First-principles data

Task: estimate the r²SCAN result for HfTi2Ir2PdZnIn2 (Amm2).
Answer: E_f -0.65 eV/atom

Task: estimate the HSE06 result for tetragonal MgY2Sc(110) surface (P4mm, tetragonal) (9.9 Å thick).
Answer: electron work function 3.08 eV

Q: What does r²SCAN give for CoNiCu2 (C2/m)?
A: The volume is 11.2 A^3/atom.

Task: estimate the PBEsol+SOC result for substitutional Bi on the Cd site (site 5 of 6) in rhombohedral MgCd6Se3Te4 (R3m, rhombohedral) (1 out of 18) (remark: doubtful: the moment doesn't fit the electron count, so bands are partly filled on this k-mesh).
Answer: total magnetic moment per cell 0.537 μ_B, maximum spin magnetic moment on a single atom 0.127 μ_B and maximum absolute local orbital moment 0.045 μ_B

Q: What does MACE-MPA-0 (machine-learned potential) give for In3Al2P2As3 (Cm)?
A: The volume is 25.7 A^3/atom.

Q: What does PBEsol give for the (11-20) surface of YGaSe2 (R-3m) (4.0 Å film)?
A: The ionization potential is 4.88 eV.

Task: estimate the PBEsol+DMFT result for substitutional Ag on the Rh site in cubic Rh2NiSn (Fm-3m, cubic) (1 out of 16).
Answer: largest long-lived d-shell local moment in the paramagnetic state 0.717 μ_B and highest instantaneous on-site magnetic moment of the d electrons 1.151 μ_B

Task: estimate the PET-MAD-S 1.6+D3(BJ) (machine-learned potential) result for substitutional Cd on the Al site (site 2 of 3) in orthorhombic Ga5Al3AsSb7 (Pmm2, orthorhombic) (1 out of 6).
Answer: substitutional energy 0.69 eV

Task: estimate the optB88-vdW result for Pb substituting for Bi in Sc4BiAs2 (P21/m) (1 in 4).
Answer: average DOS within approximately ±0.4 eV of the Fermi level 0.668 states/eV per atom

Task: estimate the HISS result for an atomically thin sheet of rhombohedral WSTe (R3m, rhombohedral) (4 monolayers).
Answer: calculated smallest direct gap 2.102 eV and orientationally averaged effective hole mass (harmonic average) 0.554 m_0

Q: What does HSE06 give for orthorhombic MnFe3Co(110) surface (Imm2, orthorhombic) (4.0 Å thick)?
A: The average DOS within approximately ±0.2 eV of the Fermi level is 0.321 states/eV per atom, the electron spin polarization in an energy window around EF is -11.82 % and the maximum spin magnetic moment on a single atom is 3.870 μ_B.

Task: estimate the PBEsol result for a neutral Rb interstitial in monoclinic Rb6AlSb3 (P21/m, monoclinic) (40 atoms per supercell, pure elements as reference) (remark: doubtful).
Answer: E_form 1.30 eV

Q: What does HSE06 give for tetragonal BaFeP(100) surface (P4/nmm, tetragonal) (5.7 Å thick) (remark: doubtful: it includes the strain energy of another functional's geometry)?
A: The specific surface energy is 0.18 J/m².

Task: estimate the optPBE-vdW result for trigonal CsCaSbCl6(11-20) surface (P312, trigonal) (3.5 Å thick) (remark: doubtful: it includes the strain energy of another functional's geometry).
Answer: specific surface energy 0.27 J/m²

Task: estimate the r²SCAN result for monoclinic CrTi2TaN4 (P2/m, monoclinic).
Answer: volume 9.7 A^3/atom

Experiment gives BaAgBi (P63/mmc) a volume of 32.39 Å³/atom (diffraction).
Q: What does r²SCAN give for tetragonal BaAgBi (P4/nmm, tetragonal)?
A: The volume is 33.2 A^3/atom.

Q: What does PBEsol give for substitutional Sb on the Ge site (site 1 of 3) in orthorhombic La2Pt3HfGe4 (C222, orthorhombic) (1 out of 12)?
A: The substitutional energy is 0.64 eV.

Task: estimate the r²SCAN+D3(BJ)-ATM result for substitutional Ga on the Ge site in rhombohedral Zn2GeO4 (1 out of 6).
Answer: substitutional energy 2.02 eV

Task: estimate the mBEEF result for a neutral Hf vacancy in HfTi2Ge2 (P4/mbm) (30-atom cell).
Answer: average DOS within approximately ±0.4 eV of the Fermi level 0.715 states/eV per atom

Q: What does HSEsol give for monoclinic PbCd2ZnSe4(010) surface (Cm, monoclinic) (8.5 Å thick)?
A: The ionization potential is 5.72 eV.

Q: What does r²SCAN+rVV10 give for rhombohedral NiGeO3(0001) surface (R-3, rhombohedral) (4.5 Å thick)?
A: The maximum spin magnetic moment on a single atom is 1.587 μ_B.

Task: estimate the PBEsol result for a (100) film of Pd2AuIn2 (about 11 Å thick (on the ordered crystal's own axes)).
Answer: cell length a 3.273 Å, lattice constant b 7.372 Å, ⟨dNN⟩ 2.726 Å and thickness between the outermost atoms 9.707 Å

Task: estimate the HSE06 result for trigonal Sc3AgIn2(10-10) surface (P-3m1, trigonal) (8.5 Å thick) (remark: doubtful: it includes the strain energy of another functional's geometry).
Answer: specific surface energy 1.22 J/m²

Q: What does r²SCAN50 give for a neutral Fr vacancy in orthorhombic FrAgS (Cmcm, orthorhombic) (24-atom host supercell)?
A: The calculated gap between the highest occupied and lowest unoccupied levels is 0.000 eV.

Task: estimate the r²SCAN result for tetragonal MnCo5Zn2 (I4/mmm, tetragonal).
Answer: elastic modulus C13 135.1 GPa, elastic modulus C33 193.9 GPa, elastic modulus C44 134.1 GPa, maximum spin magnetic moment on a single atom 3.153 μ_B, Poisson's ratio (Voigt–Reuss–Hill average) 0.277 and longitudinal sound speed in the polycrystalline material 5.614 km s⁻¹

Q: What does PBEsol+U give for substitutional Ti on the In site in rhombohedral InGaAl2O6 (R-3, rhombohedral) (1 out of 4)?
A: The total magnetic moment per cell is 0.999 μ_B and the maximum spin magnetic moment on a single atom is 0.897 μ_B.

Task: estimate the PBEsol result for Pb substituting for Nb (site 2 of 2) in Nb2C (Pnma) (1 in 16).
Answer: average DOS within approximately ±0.4 eV of the Fermi level 0.471 states/eV per atom

Q: What does PBEsol give for Rb2PtC6N6 (P-31m)?
A: The K0 is 15 GPa.

Task: estimate the BLYP result for substitutional Rh on the Sn site in Ruddlesden-Popper Ba2SnO4 (1 out of 5).
Answer: total magnetic moment per cell 1 μ_B and maximum spin magnetic moment on a single atom 0.566 μ_B

Q: What does PBEsol give for a neutral Ti vacancy in Ti2RuB2 (P4/mbm) (30-atom cell, from the pure elements)?
A: The E_form is 5.49 eV.

Q: What does N12-SX give for tetragonal ordered Mg0.2Hg0.8Se (I-4m2, tetragonal)?
A: The calculated electronic band gap is 0.36 eV.

Q: What does HSE06 give for the (010) surface of Ba2CaTaO6 (C2/m) (11.9 Å film) (remark: doubtful: it includes the strain energy of another functional's geometry)?
A: The specific surface energy is 0.96 J/m².